According to r2SCAN, Li2 N5 Ti2 V1 (P21/c, No. 14) has a formation energy of -1.36 eV per atom. At the r2SCAN level, Ca1 Cl2 F8 (I422, No. 97) shows a formation energy of -1.59 eV per atom. At the r²SCAN+U level, Fe2CrO6 (R3m) shows a formation energy of -1.57 eV per atom. According to r²SCAN+rVV10, Rh2Pd3Bi4 (I4/mmm) has a formation energy of -0.13 eV per atom. According to r²SCAN+U, Fe11 O20 Zn4 (I41/a, No. 88) has a formation energy of -1.69 eV per atom. At the r2SCAN level, Ba1 Rh2 S6 Si1 (P-1, No. 2) shows a formation energy of -1.07 eV per atom. According to r²SCAN+U, Cd1 Ho1 Mn1 O6 Sc1 (P-1, No. 2) has a formation energy of -2.85 eV per atom. According to r²SCAN+rVV10, Mg1 S1 (P63/mmc, No. 194) has a formation energy of -1.63 eV per atom. As measured, Mg1 S1 (Fm-3m) has a formation enthalpy of -347 kJ/mol (298 K). According to r²SCAN+rVV10, Al2 Bi1 Sb1 (R-3m, No. 166) has a formation energy of 0.11 eV per atom. According to r²SCAN+rVV10, Ge2 P2 Zn1 (P-4, No. 81) has a formation energy of -0.22 eV per atom. At the r²SCAN+U+rVV10 level, Y2BiNiO6 (P1) shows a formation energy of -2.56 eV per atom. At the r²SCAN+rVV10 level, Cl2 Cr1 (I41/a, No. 88) shows a formation energy of -1.43 eV per atom. In the lab, Cl2 Cr1 (Pnnm) shows a formation enthalpy of -97 kcal/mol (298 K). At the r2SCAN level, Cu2 O6 Rh1 Ti1 (P1, No. 1) shows a formation energy of -1.50 eV per atom. According to r2SCAN, C3 Hf2 Mn4 Zn3 (Cmcm, No. 63) has a formation energy of -0.35 eV per atom. At the r2SCAN level, Bi1 Fe2 La1 O6 (Pmc21, No. 26) shows a formation energy of -2.12 eV per atom. According to r2SCAN, La1 N3 Yb2 (P63/mmc, No. 194) has a formation energy of -1.37 eV per atom. According to r2SCAN, Pt3 W1 (I4/mmm, No. 139) has a formation energy of -0.25 eV per atom. According to r²SCAN+rVV10, CaMg3Zn2Bi4 (C2/m) has a formation energy of -0.32 eV per atom. According to r²SCAN+U, Ru2VO6 (P42/mnm) has a formation energy of -1.66 eV per atom. According to r²SCAN+rVV10, Pt2 Se4 Te1 (P-1, No. 2) has a formation energy of -0.36 eV per atom. According to r2SCAN, Co2 Cu1 Ge3 (Cmmm, No. 65) has a formation energy of 0.05 eV per atom. At the r2SCAN level, Al2 Mn1 (P4/nmm, No. 129) shows a formation energy of -0.26 eV per atom. At the r²SCAN+rVV10 level, As2 Mg1 Se6 Zr1 (P-1, No. 2) shows a formation energy of -0.82 eV per atom. According to r²SCAN+rVV10, B2 C1 O6 Sb1 (P1, No. 1) has a formation energy of -1.90 eV per atom. At the r2SCAN level, Cu1 F8 Ni1 (C2/c, No. 15) shows a formation energy of -1.39 eV per atom. According to r2SCAN, full-Heusler Co2TiSi has a formation energy of -0.69 eV per atom. Measurements on Co2TiSi (Fm-3m) find a formation enthalpy of -0.636 eV per atom (give or take 0.018, at 298 K, by direct synthesis calorimetry). At the r2SCAN level, La3 Ni1 (Cmcm, No. 63) shows a formation energy of -0.13 eV per atom. Measurements on La3 Ni1 (Pnma) find a formation enthalpy of -52.1 kJ/mol. At the r²SCAN+rVV10 level, AgHg2InTe4 (I-4) shows a formation energy of -0.24 eV per atom. According to r²SCAN+rVV10, Ce2 Co3 N2 P2 (Cmcm, No. 63) has a formation energy of -1.04 eV per atom. At the r²SCAN+rVV10 level, tetragonal MnCuAs shows a formation energy of -0.25 eV per atom. According to r²SCAN+U, Ge1 Ni1 O5 Ru1 (Cc, No. 9) has a formation energy of -1.43 eV per atom. According to r2SCAN, Ge1 O2 Sr1 (P21, No. 4) has a formation energy of -2.33 eV per atom.